Calculated properties

We ran DFT (r2SCAN) on Zr2IrSi2 in Immm and found that its calculated band-gap energy is 0.0 eV.
When IrCo6Ti5 in Cmmm is calculated with HSE12, the calculated band-gap energy is 0.0 eV.
When rutile magnesium fluoride (biaxially strained by -3% in the (001) plane) is calculated with r2SCAN+D3(BJ), the calculated band-gap energy is 8.4 eV. Experiment gives unstrained MgF2 (P42/mnm) a band gap of 12.0 eV.
We ran WC on Zn5MgSeTe5 in P3m1, trigonal and found that its calculated band-gap energy is 1.2 eV.
We ran DFT (r2SCAN) on Ti2SiCrC4 in P3m1, trigonal (remark: doubtful: the gap is so narrow that the bands may be crossed or inverted) and found that its calculated band-gap energy is 0.1 eV.
When AgMn3Ti8 in P4/mmm, tetragonal is calculated with hybrid DFT (HSE06), the calculated band-gap energy is 0.0 eV.
We ran HSE06+D3(BJ) on 1T-NbTe2 in P-3m1 (-0.8% uniaxial strain along [11-20]) and found that its calculated band-gap energy is 0.0 eV. As measured, unstrained NbTe2 (phase not stated) has a band gap of 0 eV (metallic, no gap).
We ran hybrid DFT (HSE06) on TaSn2PtS8 in P3m1 and found that its calculated band-gap energy is 0.0 eV.
When ordered Mg0.5Cd0.5SnTe2 in P2/m, monoclinic is calculated with hybrid DFT (HSE06), the calculated band-gap energy is 0.0 eV.
When C8H20AuF6N4P in C2/m (at 2 GPa) is calculated with r2SCAN+D3(BJ), the calculated band-gap energy is 3.6 eV.
We ran WC on CsSbN2 in Fd-3m (at 4 GPa) and found that its calculated band-gap energy is 0.6 eV.
When Ir3CoCe2B4C2 in C222, orthorhombic is calculated with r2SCAN-L, the calculated band-gap energy is 0.0 eV.
We ran DFT (r2SCAN) on Nb3Sb in Pm-3n, cubic and found that its calculated band-gap energy is 0.0 eV. Measurements on it find a band gap of 0 eV (A15, a metal, no gap).
We ran DFT-PBEsol on Cu7S5SeTe in R3m, rhombohedral (at p = 6 GPa) and found that its calculated band-gap energy is 0.0 eV.
When CoMn4Hf5 in P4/mmm, tetragonal (lattice parameters set to Ti5Mn4Co values) is calculated with DFT-PBEsol, the calculated band-gap energy is 0.0 eV.
We ran r2SCAN+D3(BJ) on ScSiTe3 in P-31m and found that its calculated band-gap energy is 0.8 eV.
When AlFeBi2O6 in P4/mmm, tetragonal is calculated with r2SCAN+rVV10, the calculated band-gap energy is 0.0 eV.
When Mo5Ru in C2/m is calculated with hybrid DFT (HSE06), the calculated band-gap energy is 0.0 eV.
We ran HISS on VFeGaC in P-3m1 and found that its calculated band-gap energy is 0.0 eV.
We ran hybrid DFT (HSE06) on Ga3HgIr4 in P4/mmm, tetragonal and found that its calculated band-gap energy is 0.0 eV.
We ran WC on Pd5Sn in Pmmn and found that its calculated band-gap energy is 0.0 eV.
When Cu2Ni3Co3Nb4 in Pm, monoclinic (biaxially strained by +1.6% in the (001) plane) is calculated with hybrid DFT (HSE06), the calculated band-gap energy is 0.0 eV.
We ran hybrid DFT (HSE06) on Ta4SrO11 in P6322, hexagonal and found that its calculated band-gap energy is 5.0 eV.
When PtSnNbTe6 in R3, rhombohedral (biaxially strained by -2% in the (0001) plane) is calculated with r2SCAN+rVV10, the calculated band-gap energy is 0.0 eV.
We ran DD-r2SCANH on Na3Ba3Sb2Bi in P-62m, hexagonal (strained +3.6% in shear between [11-20] and [0001]) and found that its calculated band-gap energy is 1.5 eV.
When CH6BF4N3 in R3m is calculated with DFT (LDA), the calculated band-gap energy is 5.5 eV. In the lab, it shows an optical gap of 6.42 eV (UV transmission cut-off edge).
When TiSn2O4 in P42/mbc, tetragonal (+4.5% equibiaxial strain in (001), other strain components zero) is calculated with optPBE-vdW, the calculated band-gap energy is 1.3 eV. Experiment gives unstrained TiSn2O4 (P42/mbc) a band gap of 1.5 eV (powder, surface photovoltage spectroscopy).
We ran DFT-PBEsol on Ga4MgLa in P6/mmm, hexagonal and found that its calculated band-gap energy is 0.0 eV.
When Sn3Pd2Ni6Sb in Pmm2, orthorhombic (+1% uniaxial strain parallel to [001]) is calculated with DFT (LDA), the calculated band-gap energy is 0.0 eV.
We ran hybrid DFT (HSE06) on magnesium metaphosphate (MgP2O6) in P-31m, trigonal and found that its calculated band-gap energy is 8.5 eV.
We ran hybrid DFT (HSE06) on La3Li3Sb4 in I-43d and found that its calculated band-gap energy is 0.6 eV.
When ordered Ga0.6Al0.4P0.8Sb0.2 in Imm2, orthorhombic (biaxially strained by +1.5% in the (001) plane) is calculated with GW (G0W0 from r2SCAN), the calculated band-gap energy is 1.6 eV.